| compound | space group | case | theory | remark | result | experiment |
|---|---|---|---|---|---|---|
| trigonal Ni2CoCuIn2 | P3m1 | biaxially strained by +3% in the (0001) plane | DFT (PBEsol) | - | calculated energy band gap 0.0 eV | - |
| tetragonal MnFe2Pt2Pd | P4/mmm | - | PET-OMat-S (machine-learned potential) | - | bulk modulus B0 163 GPa | - |
| EuCo4P3 | P4/mmm | -2% biaxial strain in the (001) plane | hybrid DFT (HSE06) | - | net magnetic moment μ 0.9 Bohr magnetons per atom | - |
| Na2FeRuS6 | R-3 | - | r2SCAN+SOC | - | calculated energy band gap 0.0 eV | - |
| cubic ZrAg3S4 | P-43m | - | DFT-LDA | - | density of electronic states g(E) within roughly 0.2 eV on either side of the Fermi level 0.941 states/eV per atom | - |
| Sr2Zn4Ga3Sn | P-4m2 | -1.2% biaxial strain in the (110) plane | DFT (PBEsol) | - | volume per atom 20 Å3/atom | - |
| monoclinic HfGeN2O | Cc | biaxially strained by -1% in the (001) plane | GW (G0W0 from r2SCAN) | - | calculated energy band gap 4.9 eV | - |
| triclinic C2Cl16Si6 | P-1 | under 4.5 GPa pressure | r2SCAN+D3(BJ) | - | volume per atom 20 Å3/atom | - |
| tetragonal Mn2RuInN | P4/mmm | - | SevenNet-l3i5 (machine-learned potential) | - | formation enthalpy -0.1 eV/atom | - |
| orthorhombic Sc2O3 | Pbcn | - | GW (G0W0 from r2SCAN) | - | calculated smallest valence-to-conduction band gap at the same k-point 6.000 eV | Sc2O3 (Ia-3): band gap 5.7 eV |
| Cd5MgSTe5 | Pmm2 | - | GW (G0W0 from HSE06) | - | calculated energy band gap 2.0 eV | - |
| 1T-PdSe2 | P-3m1 | -2.4% uniaxial strain along [0001] | DFT (PBEsol) | - | volume per atom 19 Å3/atom | unstrained PdSe2 (Pbca): volume 21.20 Å³/atom (diffraction) |
| trigonal NbWZr2S8 | P3m1 | - | HSE06+D3(BJ) | - | density of electronic states g(E) within roughly 0.4 eV on either side of the Fermi level 0.224 states/eV per atom | - |
| orthorhombic Sr2LuInTe4 | Imma | C2/m-ordered, unlike-pair fraction 62% | PET-OMat-S (machine-learned potential) | - | volume per atom 35 Å3/atom | - |
| hexagonal MgY2SnO6 | P-6m2 | - | hybrid DFT (HSE06) | - | crystallographic density Dx 5.194 g/cm³; avg. NN distance rNN 2.027 Å; unit-cell parameter a 3.651 Å; c-axis length 11.54 Å; avg. NN distance at the Y site (3 neighbors) 2.181 Å | - |
| FeNb2S6 | Cm | -1.6% uniaxial strain along [010] | r2SCAN+D3(BJ) | - | volume per atom 18 Å3/atom | - |
| Co2PdNi9 | P4/mmm | - | DFT (PBEsol) | - | net magnetic moment μ 0.8 Bohr magnetons per atom | - |
| orthorhombic CrRh2 | Pnma | - | DFT (r2SCAN) | - | density of electronic states g(E) within roughly 0.4 eV on either side of the Fermi level 0.878 states/eV per atom; Hill shear modulus 138.6 GPa; VRH-averaged elastic modulus E 358.2 GPa; VRH Poisson's ratio 0.293; longitudinal wave velocity of the polycrystalline aggregate 6.541 km/s; isotropic aggregate VS 3.542 km/s | - |
| Os3Pd4 | C2/m | on the lattice of Fe3Pd4 | DFT (PBEsol) | - | density of electronic states g(E) within roughly 0.2 eV on either side of the Fermi level 0.915 states/eV per atom; Hill shear modulus 171.8 GPa; VRH-averaged elastic modulus E 447.3 GPa; VRH Poisson's ratio 0.302; longitudinal wave velocity of the polycrystalline aggregate 5.868 km/s; isotropic aggregate VS 3.126 km/s | - |
| monoclinic ordered GaTe0.25S0.75 | Pm | shear strain of +2.25% between the [100] and [010] directions | LC-ωPBE | - | calculated energy band gap 6.6 eV | - |
| rhombohedral Zn3Hg2STe4 | R3m | - | DFT (PBEsol) | - | Hill shear modulus 17.38 GPa; VRH-averaged elastic modulus E 46.51 GPa; C11 70.90 GPa; C12 35.45 GPa; C13 32.53 GPa; C33 88.81 GPa | - |
| monoclinic ordered Ga0.5Al0.5Sb | Cm | - | DFT (PBEsol) | - | calculated smallest valence-to-conduction band gap at the same k-point 0.363 eV | - |
| tetragonal BaCoS2 | P4/nmm | - | WC | - | net magnetic moment μ 0.4 Bohr magnetons per atom | - |
| hexagonal Ru7Co3 | P-6m2 | - | DFT (PBEsol) | doubtful | net magnetic moment μ 0.4 Bohr magnetons per atom | - |
| trigonal AuSnCo6In4 | P3m1 | - | DFT (PBEsol) | - | formation enthalpy 0.2 eV/atom | - |
| cubic TiNi2Sb | Fm-3m | at the lattice parameters of ZrNi2Sb | DFT (r2SCAN) | - | net magnetic moment μ 0.0 Bohr magnetons per atom | - |
| trigonal VWZn | P3m1 | ε_biax = +2% in the (11-20) plane, all other strains zero | DFT (PBEsol) | - | density of electronic states g(E) within roughly 0.2 eV on either side of the Fermi level 0.818 states/eV per atom; average electron speed at the Fermi level 2.870 10⁵ m/s; strain energy 16.52 meV/atom; average in-plane stress (tensile positive) 8.916 GPa | - |
| Hf3ZrO2Te2 | P3m1 | - | hybrid DFT (HSE06) | - | volume per atom 17 Å3/atom | - |
| rhombohedral Rb4AgH5 | R-3m | - | DFT (PBEsol) | - | formation enthalpy 0.0 eV/atom | - |
| monoclinic C7H7NO2S4 | P21/c | - | HSE06+D3 | - | electron band mass 2.92 mₑ | - |
| monoclinic Zr5Fe | C2/m | - | SevenNet-l3i5 (machine-learned potential) | - | volume per atom 21 Å3/atom | - |
| WPO4F | C2/c | +2% biaxial strain in the (001) plane | PET-OMat-S (machine-learned potential) | - | strain energy 4.389 meV/atom; average in-plane stress (tensile positive) 2.477 GPa | - |